First-principles data

Q: What does GGA-PBEsol give for Li2AgSn (F-43m)?
A: The mean density of states in a window of roughly ±0.2 eV centred on EF is 0.259 states/eV per atom, the ⟨vF⟩ is 10.35 10⁵ m/s, the Drude plasma energy ħω_p averaged over directions is 6.584 eV and the directionally averaged resistivity–mean free path product is 11.94 10⁻¹⁶ Ω m².

Q: What does AM05 give for TiTaNbC3 (P4mm)?
A: The atomic volume is 10.7 Å^3/atom.

Q: What does SevenNet-l3i5 (machine-learned potential) give for Ta5V (Cmmm) (biaxial ε∥ = +1.5%, (010) plane)?
A: The energy relative to the unstrained structure is 3.359 meV atom⁻¹ and the mean in-plane normal stress in the tension-positive convention is 2.109 GPa.

In the lab, PbS0.5Se0.5 (alloy, Fm-3m) shows a band gap of 0.33 eV (300 K).
Task: estimate the r²SCAN result for Pb2SSe (R-3m).
Answer: calculated minimum direct band gap 0.679 eV

Task: estimate the GGA-PBEsol result for ZrRhBi (F-43m) (biaxial ε∥ = -1%, (001) plane).
Answer: lowest zone-center optical phonon frequency (negative if imaginary) 158.0 cm^-1

Q: What does r²SCAN give for HfScZnGa (F-43m)?
A: The D_calc is 8.260 g cm⁻³, the mean nearest-neighbor separation is 2.861 Å, the lattice parameter along the a axis is 6.606 Å and the ⟨d⟩ from the Sc site to its 12 NNs is 3.008 Å.

Task: estimate the GGA-PBEsol result for NaMg4Sb3 (R-3m) (remark: doubtful).
Answer: average ε∞ 10.93, isotropic average of the lattice thermal conductivity tensor at 300 K 1.704 W m-1 K-1, κL perpendicular to c at 300 K 2.103 W m-1 K-1, c-axis lattice thermal conductivity at 300 K 0.905 W m-1 K-1, average lattice thermal conductivity of the isotopically pure crystal at 300 K 1.714 W m-1 K-1 and orientationally averaged refractive index in the long-wavelength limit 3.306

Q: What does Stillinger-Weber (force field) give for HgZnSTe (R3m)?
A: The atomic volume is 26.3 Å^3/atom.

Q: What does HSE give for Ba2ZnAgN (P4/mmm)?
A: The ΔEf is -0.17 eV atom⁻¹.

Task: estimate the SG4 result for Cs2LiIrCl6 (Fm-3m) (remark: doubtful).
Answer: harmonic mean of the directional hole effective masses 2.426 m0

Q: What does HSE06+D3(BJ) give for ZrSSe (P3m1) (at 4.5 GPa)?
A: The calculated minimum direct band gap is 1.780 eV.

Q: What does r²SCAN give for L10 NiFe (+3.6% shear, axes [001] and [100])?
A: The lowest zone-center optical phonon frequency (negative if imaginary) is 208.5 cm^-1.

Q: What does GGA-PBEsol give for Sc3GeSe2 (Immm) (+3% uniaxial strain along [100], other dimensions held) (remark: without LO-TO splitting)?
A: The highest-frequency Γ mode without LO–TO splitting is 256 cm^-1.

Task: estimate the GGA-PBEsol result for Rb2H2S (C2/c) (remark: doubtful).
Answer: harmonic mean of the directional hole effective masses 2.884 m0

Task: estimate the vdW-DF3-opt1 result for Ag3NbS2TeSe (Cm) (biaxial ε∥ = -2%, (001) plane).
Answer: energy relative to the unstrained structure 5.044 meV atom⁻¹ and mean in-plane normal stress in the tension-positive convention -1.469 GPa

Q: What does GGA-PBEsol give for LaLi4In (Cmmm)?
A: The bulk resistivity at room temperature is 43.8 μΩ·cm.

Task: estimate the DFT-LDA result for Y4HfZrN6 (C2/m) (biaxial ε∥ = -1.2%, (001) plane).
Answer: mean density of states in a window of roughly ±0.4 eV centred on EF 0.190 states/eV per atom

Task: estimate the PET-OMat-S (machine-learned potential) result for Cu2CdTiS4 (I-42m).
Answer: atomic volume 20.5 Å^3/atom

Q: What does MACE-MPA-0 (machine-learned potential) give for TaV3Zn2C2 (P3m1)?
A: The ΔEf is -0.38 eV atom⁻¹.

Q: What does DFT-LDA give for Na2MnSnCl6 (R3)?
A: The effective mass of electrons is 1.56 m0.

Task: estimate the GGA-PBEsol result for Li2TlAsBr6 (R-3).
Answer: effective mass of electrons 0.58 m0

Task: estimate the r²SCAN result for CsNaPbF6 (P312).
Answer: lowest zone-center optical phonon frequency (negative if imaginary) 48.44 cm^-1, average ε∞ 1.963, orientationally averaged refractive index in the long-wavelength limit 1.401 and linear birefringence (e-ray index minus o-ray index) -0.005

Q: What does HISS+SOC give for Ag2ZnCl4 (I-42m)?
A: The lowest zone-center optical phonon frequency (negative if imaginary) is 33.44 cm^-1.

Task: estimate the WC result for Nb2GaAl3 (R-3m).
Answer: mean density of states in a window of roughly ±0.2 eV centred on EF 0.590 states/eV per atom

Task: estimate the SevenNet-0 (machine-learned potential) result for ScPd4Au (F-43m).
Answer: B0 142 GPa

Task: estimate the GGA-PBEsol result for CaZnSi (I41md).
Answer: B0 63 GPa

Task: estimate the HSE result for LiScAgAl (F-43m) (remark: without LO-TO splitting).
Answer: highest-frequency Γ mode without LO–TO splitting 377 cm^-1

Task: estimate the r²SCAN result for Al2CO (I-42d) (+1% [100] uniaxial strain).
Answer: energy relative to the unstrained structure 0.340 meV atom⁻¹ and uniaxial stress (+ tensile, − compressive) 1.052 GPa

Q: What does GGA-PBEsol give for Hf4AlC2Se (P-6m2)?
A: The mean density of states in a window of roughly ±0.2 eV centred on EF is 0.197 states/eV per atom, the VRH shear modulus G is 118.7 GPa, the VRH Young's modulus is 283.8 GPa, the elastic stiffness c11 is 310.8 GPa, the elastic stiffness c12 is 71.32 GPa and the elastic stiffness c13 is 86.52 GPa.

Q: What does PET-MAD-S 1.6 (machine-learned potential) give for Ca2RhZn3 (R-3m) (remark: without LO-TO splitting)?
A: The highest-frequency Γ mode without LO–TO splitting is 220 cm^-1.

Q: What does PET-OMAD-S (machine-learned potential) give for Ba2Ru4Ge2AsP (Amm2)?
A: The atomic volume is 20.1 Å^3/atom.

Task: estimate the DFT-LDA result for InGe2Te3 (P-3m1).
Answer: mean density of states in a window of roughly ±0.2 eV centred on EF 0.357 states/eV per atom